Simulation summary

| Crystal | Symmetry | Case | Theory | Remark | Result | expt. |
|---|---|---|---|---|---|---|
| monoclinic LiCdInSe3 | Cm | +3% biaxial strain parallel to (010) | r2SCAN meta-GGA | doubtful | harmonic mean of the directional hole effective masses 0.478 mₑ | - |
| tetragonal Cd2OTe | I-42d | -1.5% biaxial strain parallel to (100) | r2SCAN meta-GGA | - | atomic volume 23.8 Å³ per atom | - |
| tetragonal BaMgIn3 | I-4m2 | +1.5% [100] uniaxial strain | r2SCAN meta-GGA | - | c-axis lattice parameter 12.55 angstrom; mass density 5.657 g/cm^3; mean NN distance 3.076 angstrom; d_min(In–first shell) 2.870 angstrom; distance from In to its farthest first-shell neighbor 2.983 angstrom | - |
| Ga4AsBi3 | P-43m | - | DFT-LDA | - | lowest optical phonon frequency at Γ (imaginary shown as negative) 36.11 cm^-1 | - |
| cubic SiN2 | Pa-3 | +1.2% [001] uniaxial strain | GFN1-xTB (tight binding) | doubtful | electron effective mass 1.95 mₑ | - |
| orthorhombic Fe2PdNi5 | Pbam | - | MACE-MPA-0 (machine-learned potential) | - | lowest optical phonon frequency at Γ (imaginary shown as negative) 78.43 cm^-1 | - |
| C15 TiCr2 | - | at 8 GPa | r2SCAN-L | - | atomic volume 12.7 Å³ per atom | TiCr2 (P63/mmc) at ambient pressure: volume = 14.05 Å³/atom (diffraction) |
| tetragonal InCuFe2S4 | I-42m | +1.5% biaxial strain parallel to (001) | vdW-DF2 | - | magnetic moment 0.00 μ_B/atom | - |
| trigonal AgAuNiSn | P3m1 | - | AM05 | - | computed bandgap 0.00 eV | - |
| CrZn12 | Im-3 | on the lattice of CrAl12 | DFT-LDA | - | magnetic moment 0.21 μ_B/atom | - |
| L12 Fe3Pt | Pm-3m | - | MEAM (force field) | - | relative energy vs. the P2/m polymorph -46.14 meV per atom | - |
| MgBi2O4 | C2/m | at 6 GPa | DFT-LDA | - | electron effective mass 0.78 mₑ | - |
| double perovskite LiLa2NbO6 | - | +1.2% biaxial strain parallel to (001) | HSE06 hybrid DFT | - | atomic volume 13.0 Å³ per atom | - |
| CaMgCo4 | F-43m | - | r2SCAN+rVV10 | - | magnetic moment 0.98 μ_B/atom | - |
| Co2Pt7 | Fmmm | - | HSE06 hybrid DFT | - | magnetic moment 0.67 μ_B/atom | - |
| hexagonal LaB4C4 | P-6m2 | (0001)-plane biaxial strain: +2.4%, cell clamped out of plane | r2SCAN meta-GGA | - | DOS within ~0.2 eV of E_F 0.432 states/eV per atom; E_strain 24.09 meV per atom; direction-averaged in-plane stress σ_ip (positive for tension) 11.76 GPa | - |
| Hf2Sn2S5Se3 | Pm | - | HSE06+D3 | - | atomic volume 24.5 Å³ per atom | - |
| rhombohedral PbSc2ZrO6 | R32 | - | r2SCAN meta-GGA | - | atomic volume 12.8 Å³ per atom | - |
| LiBGeO4 | I-4 | -0.5% biaxial strain in the (110) plane | DFT (PBEsol) | - | c-axis lattice parameter 6.865 angstrom; mass density 3.673 g/cm^3; mean NN distance 1.588 angstrom; d_min(Li–first shell) 1.977 angstrom; distance from Li to its farthest first-shell neighbor 1.984 angstrom; lattice strain perpendicular to the (110) planes 0.352 % | unstrained LiBGeO4 (I-4): a = 4.502, c = 6.901 Å (single crystal, single-crystal XRD) |
| trigonal BaLaP2O8 | P-3m1 | - | r2SCAN meta-GGA | - | DOS within ~0.4 eV of E_F 0.805 states/eV per atom | - |
| LaTeO | Cmce | - | MACE-MPA-0 (machine-learned potential) | without LO-TO splitting | maximum zone-center phonon frequency (no LO-TO splitting) 407 cm^-1 | - |
| tetragonal Mn6GaGe | P4/mmm | - | DFT (PBEsol) | not the ground state; without LO-TO splitting | maximum zone-center phonon frequency (no LO-TO splitting) 310 cm^-1 | - |
| cadmium germanium phosphide chalcopyrite | - | I-4 ordered phase | r2SCAN-L | - | computed bandgap 1.12 eV | CdGeP2 (I-42d): band gap = 1.8 eV (0 K) |
| trigonal Sr3Li2Zn2As4 | P-3m1 | - | HSE06 hybrid DFT | - | computed E_g^dir 0.837 eV | - |
| Zr2Cu3AgSi4 | C222 | - | HSE12s | - | DOS within ~0.2 eV of E_F 0.161 states/eV per atom | - |
| PdNi5Te6Se2 | R3m | +1% biaxial strain in the (0001) plane | r2SCAN meta-GGA | - | unit-cell parameter a 7.503 angstrom; c-axis lattice parameter 18.42 angstrom; mass density 7.342 g/cm^3; mean NN distance 2.473 angstrom; d_min(Ni–first shell) 2.339 angstrom; distance from Ni to its farthest first-shell neighbor 2.595 angstrom | - |
| tetragonal Rb2NiH4 | I4/mmm | - | DD-r2SCANH | - | computed bandgap 4.67 eV | - |
| cubic Mg6GeO8 | Fm-3m | - | rigid-ion Morse (force field) | without LO-TO splitting | maximum zone-center phonon frequency (no LO-TO splitting) 804 cm^-1 | - |
| tetragonal Nb3Fe | P4/mmm | - | MACE-MPA-0 (machine-learned potential) | - | K_0 200 GPa | - |
| CaTiAs2O8 | C2/m | - | r2SCAN meta-GGA | - | computed bandgap 2.48 eV | - |
| cubic Li3CdIr4Rh4Al4 | P-43m | - | SOGGA | - | atomic volume 13.1 Å³ per atom | - |
| orthorhombic FePt6Pd | Pmm2 | - | HSE06 hybrid DFT | - | magnetic moment 0.80 μ_B/atom | - |